First-principles data

B₂NP [P6̄m2]
functional: DFT (LDA)
formation energy: 0.07 eV/atom

zincblende mercury selenide
functional: vdW-DF-cx
volume: 29.3 Å³/atom
experiment: volume 27.98 Å³/atom (diffraction)